## tetragonal ordered Ta$_{0.5}$Nb$_{0.5}$W$_{3}$ (P4/mmm)
r2SCAN results
softest optical mode frequency at q = 0 (negative if unstable): 129.0 cm^-1

## hexagonal ordered Ba$_{0.875}$Sr$_{0.125}$O (P$\bar{6}$m2)
rigid-ion Morse (force field) results
volume per atom: 20 Å³/atom

## cubic Ba$_{2}$MnTeO$_{6}$ (Fm$\bar{3}$m), (001)-plane biaxial strain: +0.75%
PBEsol results
remark: not the ground state
largest single-site spin moment (m$_{max}$): 4.071 μB
energy difference ΔE with respect to the unstrained lattice: 0.660 meV/atom
average in-plane stress (σ$_{xx}$ + σ$_{yy}$)/2 (tensile > 0): 1.205 GPa
expt.: unstrained Ba2MnTeO6 (Fm-3m): ordered moment 4.34 μB (for Mn, 2.1 K, neutron powder diffraction)

## IrTaO4 (I41md)
PBEsol results
formation energy per atom: -1.9 eV atom⁻¹

## tetragonal Fe$_{5}$Ni (P4/mmm)
r2SCAN results
remark: not the ground state
lattice parameter a: 2.473 Å
length of lattice vector c: 11.52 Å
theoretical density: 7.964 g/cm3
nearest-neighbor distance averaged over all atoms: 2.473 Å
shortest bond length from Ni to its first coordination sphere: 2.473 Å
longest Ni bond length in the first coordination shell: 2.499 Å

## monoclinic Ag$_{3}$In$_{2}$GaO$_{6}$ (C2/m)
OFR2 results
formation energy per atom: -1.2 eV atom⁻¹

## tetragonal ordered Hf$_{0.5}$Ti$_{1.5}$Ge (I4mm)
PBEsol results
calculated electronic band gap: 0.0 eV

## GaAlN2 (P-4m2), +1.6% biaxial strain in the (001) plane, other dimensions held
HSE06 results
calculated minimum direct energy gap: 3.873 eV
energy difference ΔE with respect to the unstrained lattice: 7.680 meV/atom
average in-plane stress (σ$_{xx}$ + σ$_{yy}$)/2 (tensile > 0): 6.829 GPa

## cubic ReRhCoSi (F$\bar{4}$3m)
HISS results
calculated electronic band gap: 0.0 eV

## orthorhombic Sr$_{2}$BeAs$_{2}$ (Cmc2$_{1}$), lattice fixed to that of Sr$_{2}$BeP$_{2}$
r2SCAN results
N(E) within ~0.2 eV of E$_{F}$: 0.064 states/eV per atom

## hexagonal AgAuAl$_{2}$O$_{4}$ (P$\bar{6}$m2), uniaxial [0001] strain of +1%
PET-OMat-S (machine-learned potential) results
Tr(κ$_{L}$)/3 at room temperature: 29.67 W m-1 K-1
300 K lattice thermal conductivity (LTC) transverse to the c axis: 32.71 W m-1 K-1
c-axis lattice thermal conductivity at room temperature: 23.61 W m-1 K-1
isotopically pure lattice thermal conductivity κ$_{pure}$ at room temperature, averaged over x, y and z: 29.86 W m-1 K-1

## tetragonal Ta$_{2}$TiC$_{3}$ (I4/mmm)
r2SCAN results
N(E) within ~0.2 eV of E$_{F}$: 0.303 states/eV per atom
shear modulus (VRH average): 226.8 GPa
Young's modulus (Voigt–Reuss–Hill average): 547.8 GPa
elastic stiffness constant C$_{11}$: 608.1 GPa
elastic stiffness constant C$_{12}$: 205.1 GPa
elastic stiffness constant C$_{13}$: 138.2 GPa

## monoclinic Y$_{3}$Sc$_{2}$InN$_{6}$ (C2/m)
TM results
formation energy per atom: -1.5 eV atom⁻¹

## rhombohedral Pb$_{6}$CdSTe$_{6}$ (R3m)
HSE06 results
calculated electronic band gap: 1.0 eV

## monoclinic Fe$_{2}$Bi$_{2}$O$_{7}$ (C2/m)
HSE06 results
N(E) within ~0.4 eV of E$_{F}$: 0.163 states/eV per atom
spin polarization P close to the Fermi level: -30.39 %
largest single-site spin moment (m$_{max}$): 3.856 μB

## triclinic ordered Al$_{0.6}$In$_{0.4}$P$_{0.8}$Sb$_{0.2}$ (P1)
HSE06 results
volume per atom: 24 Å³/atom

## Heusler TiCo$_{2}$Ga, (001)-plane biaxial strain: +3%
PBEsol+DMFT results
max. long-lived d moment (PM state): 0.387 μB
max. instantaneous d moment: 1.580 μB
quasiparticle mass renormalisation: 1.784

## orthorhombic SrPtO$_{3}$ (Imma), (100)-plane biaxial strain: +1%
HSE06 results
calculated electronic band gap: 1.4 eV

## tetragonal ordered PbS$_{0.25}$Se$_{0.5}$Te$_{0.25}$ (P4mm)
LDA results
volume per atom: 28 Å³/atom

## HfZrPt2Se4Te4 (C2/m)
vdW-DF2 results
N(E) within ~0.4 eV of E$_{F}$: 0.293 states/eV per atom

## ZrTaGa (P4/nmm)
r2SCAN+rVV10 results
N(E) within ~0.2 eV of E$_{F}$: 0.745 states/eV per atom

## tetragonal Sc$_{2}$NiPd (P4/mmm)
r2SCAN results
formation energy per atom: -0.7 eV atom⁻¹

## Mg2HgO3 (P42/mmc)
LAK results
calculated minimum direct energy gap: 0.850 eV

## orthorhombic TaCu$_{2}$Al (Cmmm)
LDA results
N(E) within ~0.4 eV of E$_{F}$: 0.510 states/eV per atom

## triclinic Ca$_{3}$Hf$_{3}$Sb$_{2}$P$_{4}$ (P$\bar{1}$)
r2SCAN results
volume per atom: 23 Å³/atom

## rhombohedral Ti$_{2}$InN (R3m)
MACE-MPA-0 (machine-learned potential) results
remark: without LO-TO splitting
top zone-centre optical mode: 516 cm^-1

## monoclinic TlLiCd$_{3}$O$_{4}$ (Cm), lattice fixed to that of CsLiCd$_{3}$O$_{4}$
MACE-MPA-0 (machine-learned potential) results
softest optical mode frequency at q = 0 (negative if unstable): -33.07 cm^-1

## monoclinic ordered Ba$_{0.2}$Sr$_{0.8}$O (C2/m)
HSE06 results
calculated minimum direct energy gap: 4.446 eV

## monoclinic Ti$_{6}$AlIn$_{2}$N$_{3}$ (C2/m)
r2SCAN results
formation energy per atom: -1.2 eV atom⁻¹

## monoclinic LaLu$_{3}$N$_{2}$Se$_{2}$F$_{2}$ (Cm), (010)-plane biaxial strain: -0.5%
r2SCAN results
lattice parameter a: 13.19 Å
b: 3.816 Å
length of lattice vector c: 9.505 Å
theoretical density: 7.859 g/cm3
nearest-neighbor distance averaged over all atoms: 2.372 Å
shortest bond length from N to its first coordination sphere: 2.162 Å

## monoclinic MgPtZn (Pm)
PBEsol results
bulk modulus B: 121 GPa

## monoclinic HfReSn$_{2}$S$_{8}$ (C2/m)
r2SCAN results
remark: without LO-TO splitting
top zone-centre optical mode: 357 cm^-1